Simulation summary

formula  space group  system  functional  mean atomic volume [Å3/atom]  measured
rock-salt MgSe  Fm-3m  -  r2SCAN meta-GGA  20  -
Li₂PtGa  #194  -  r2SCAN meta-GGA  16  Li2PtGa (F-43m): volume = 13.97 Å³/atom (diffraction)
Zn₂I₂BrCl  #36  -  HSE06 hybrid DFT  37  -
MnFeCoSi  #216  -  r2SCAN meta-GGA  11  -
Cd₄PS₂Cl  #82  -  r²SCAN+rVV10  26  -
Hf₂N₂Po  #137  -  r²SCANh  20  -
Sr₃Ca₃CuNi₄O₁₅  #5  -  r2SCAN meta-GGA  12  -
Cu13O7  P-1  -  r²SCAN+U  13  -
Ti₈Ru₉Ir₇Ga₈H  #44  no spin  r2SCAN meta-GGA  14  -
Zn₁₆PbSn₇Si₈P₃₂  #81  -  r²SCANh  21  -
Ni₃Ga₄Sb  #160  -  r2SCAN meta-GGA  15  -
K2ScMo2O8F  P42/m  -  r²SCAN+U+rVV10  23  -
PtGeSb  #198  -  r2SCAN meta-GGA  21  -
MgZnMo₄O₈  #216  -  r²SCAN+U  12  -
Bi₂Se  #164  -  r²SCAN+rVV10  32  -
Zr₅H₆S₄  #139  -  r2SCAN meta-GGA  12  -